{"formula": "BaCaMgTe3", "sg": "Cmcm, #63", "case": "neutral tellurium vacancy (V(Te)) (6-fold site), calculated in a cell of 36 atoms", "xc": "PBEsol0", "computed widest gap in the density of states around EF [eV]": 2.232, "computed occupied-unoccupied gap [eV]": 2.232}
{"formula": "HgAl2Po4", "sg": "I-4, #82", "xc": "r2SCAN+D4", "computed widest gap in the density of states around EF [eV]": 0.629, "computed occupied-unoccupied gap [eV]": 0.629}
{"formula": "Mg2CuInS4", "sg": "I-42m, #121", "case": "bismuth substitutional on sulfur (Bi(S)), 1 out of 16", "xc": "HISS", "computed widest gap in the density of states around EF [eV]": 0.904, "computed occupied-unoccupied gap [eV]": 0.000, "net μ_spin per cell [μB]": 1, "maximum local spin moment [μB]": 0.276}
{"formula": "Cs2SnCl3Br", "sg": "I4mm, #107", "case": "indium substitutional on tin (In(Sn)), 1 out of 5", "xc": "r2SCAN", "computed widest gap in the density of states around EF [eV]": 0.944, "computed occupied-unoccupied gap [eV]": 0.000}
{"formula": "KICl2", "sg": "R-3m", "xc": "AM05", "computed widest gap in the density of states around EF [eV]": 2.127, "computed occupied-unoccupied gap [eV]": 2.127}
{"formula": "zinc-blende CdSe", "sg": "F-43m", "case": "Te substituting for Cd, 6.25% Te", "xc": "HSEsol", "computed widest gap in the density of states around EF [eV]": 1.033, "computed occupied-unoccupied gap [eV]": 1.033, "measured": "undoped CdSe (sphalerite, F-43m): band gap = 1.7 eV (300 K, direct)"}
{"formula": "Pb7S2Se2Te3", "sg": "C2/m, #12", "case": "neutral lead vacancy (V(Pb)) (site 4 of 4), calculated in a cell of 42 atoms", "xc": "HSE06", "computed widest gap in the density of states around EF [eV]": 1.211, "computed occupied-unoccupied gap [eV]": 0.000}
{"formula": "GeSi11", "sg": "P31m, #157", "case": "antimony substitutional on silicon (Sb(Si)) (site 5 of 5), 1 out of 66", "xc": "HSE06", "computed widest gap in the density of states around EF [eV]": 0.993, "computed occupied-unoccupied gap [eV]": 0.000}
{"formula": "RbKSr2I6", "sg": "R3", "case": "neutral Sr vacancy (site 2 of 2), 30-atom cell", "xc": "PBEsol", "computed widest gap in the density of states around EF [eV]": 3.203, "computed occupied-unoccupied gap [eV]": 0.180}
{"formula": "MgAg2SnSe4", "sg": "I-4, #82", "case": "mercury substitutional on silver (Hg(Ag)) (site 2 of 2), 1 out of 8", "xc": "HSE06", "computed widest gap in the density of states around EF [eV]": 0.914, "computed occupied-unoccupied gap [eV]": 0.000}
{"formula": "ordered CdS0.4Se0.6", "sg": "C2, #5", "xc": "optB88-vdW", "computed widest gap in the density of states around EF [eV]": 0.705, "computed occupied-unoccupied gap [eV]": 0.705}
{"formula": "FeTi2O5", "sg": "P-1, #2", "xc": "HSE06", "computed widest gap in the density of states around EF [eV]": 1.997, "computed occupied-unoccupied gap [eV]": 1.997, "maximum local spin moment [μB]": 3.604}
{"formula": "AgAlS2", "sg": "P3m1", "case": "Zr substituting for Ag, 1 in 9", "xc": "HISS", "computed widest gap in the density of states around EF [eV]": 1.844, "computed occupied-unoccupied gap [eV]": 0.836, "net μ_spin per cell [μB]": 3, "maximum local spin moment [μB]": 1.150, "measured": "undoped AgAlS2 (I-42d): band gap = 3.13 eV (single crystal, room-temperature gap)"}
{"formula": "BaH4O3", "sg": "Pmc21, #26", "xc": "r2SCAN", "computed widest gap in the density of states around EF [eV]": 4.958, "computed occupied-unoccupied gap [eV]": 4.958}
{"formula": "Ba3SiO5", "sg": "I4/mcm, #140", "case": "molybdenum substitutional on silicon (Mo(Si)), 1 out of 4", "xc": "PBE0", "remark": "doubtful", "computed widest gap in the density of states around EF [eV]": 2.467}
{"formula": "GeS2", "sg": "I-42d, #122", "case": "iodine substitutional on sulfur (I(S)), 1 out of 20", "xc": "DD-r2SCANH", "remark": "doubtful", "computed widest gap in the density of states around EF [eV]": 1.871, "measured": "undoped GeS2 (phase not stated): band gap = 3.4 eV"}
{"formula": "BaGe7P12", "sg": "R-3, #148", "case": "tellurium substitutional on phosphorus (Te(P)) (site 1 of 2), 1 out of 24", "xc": "HSE06", "computed widest gap in the density of states around EF [eV]": 1.064, "computed occupied-unoccupied gap [eV]": 0.000, "measured": "undoped BaGe7P12 (R-3): band gap = 1.6 eV (powder, diffuse reflectance)"}
{"formula": "Na2Te3Mo3O16", "sg": "C2, #5", "case": "neutral oxygen vacancy (V(O)) (site 8 of 8), calculated in a cell of 24 atoms", "xc": "MN15", "computed widest gap in the density of states around EF [eV]": 3.875, "computed occupied-unoccupied gap [eV]": 3.875, "measured": "undoped Na2Te3Mo3O16 (C2): band gap = 2.95 eV"}
{"formula": "ScCuOS", "sg": "R-3m, #166", "case": "selenium substitutional on oxygen (Se(O)), 1 out of 8", "xc": "vdW-DF3-opt1", "computed widest gap in the density of states around EF [eV]": 0.890, "computed occupied-unoccupied gap [eV]": 0.890}
{"formula": "high-pressure δ-V2O5", "case": "selenium substitutional on vanadium (Se(V)), 1 out of 8", "xc": "HSE06", "computed widest gap in the density of states around EF [eV]": 1.094, "computed occupied-unoccupied gap [eV]": 1.094, "net μ_spin per cell [μB]": 1, "maximum local spin moment [μB]": 0.150, "measured": "undoped V2O5 (Pmmn): band gap = 2.2 eV (indirect)"}
{"formula": "cubic CsVF3", "xc": "PBEsol", "computed widest gap in the density of states around EF [eV]": 1.470, "computed occupied-unoccupied gap [eV]": 1.470}
{"formula": "Rb2SrCdAs2", "sg": "P-4m2, #115", "xc": "RS-DDH", "computed widest gap in the density of states around EF [eV]": 1.213, "computed occupied-unoccupied gap [eV]": 1.213}
{"formula": "FrRb3Te2", "sg": "P-4m2, #115", "xc": "PBEsol", "computed widest gap in the density of states around EF [eV]": 1.584, "computed occupied-unoccupied gap [eV]": 1.584}
{"formula": "NiAs-type MgTe", "sg": "P63/mmc", "case": "Cr substituting for Mg, 1 in 24", "xc": "HSE06", "remark": "doubtful", "computed widest gap in the density of states around EF [eV]": 1.232, "measured": "undoped MgTe (phase not stated): band gap = 3.5 eV (approximate value)"}